[HSE06] Al₃Fe₄Ge (Im-3m) (remark: doubtful: the reference from which the result counts may be unsound): ΔE_mix vs. Pm-3m FeAl and Pm-3m FeGe = -200.4 meV per atom
[LDA] M'-LuTaO4 (P2/c): average volume per atom = 11.3 A^3/atom [experiment: volume 11.92 Å³/atom (diffraction)]
[r2SCAN] GaNi₂Ag (P4/mmm): average volume per atom = 12.8 A^3/atom
[PBEsol] Mg3CdO4 (Cmmm): static dielectric constant = 14.1
[HSE12+SOC] AlInWO6 (P312): average volume per atom = 10.4 A^3/atom
[AM05] In₂Au₄SbBi (Fmmm) (remark: doubtful): mean density of states in a window of roughly ±0.2 eV centred on EF = 0.461 states/eV per atom
[HSE06] HP3-SiS₂, -0.5% uniaxial strain parallel to [100]: calculated Eg^dir = 4.328 eV
[HSE06+D3] Ga2PbBr6 (R3), -4.5% biaxial strain in the (0001) plane: a-axis length = 6.682 Å, lattice constant c = 23.12 Å, crystallographic density Dx = 4.603 g/cm³, avg. NN distance rNN = 2.459 Å, shortest Pb nearest-neighbour distance = 3.059 Å, first-shell Pb bond distance (max.) = 3.060 Å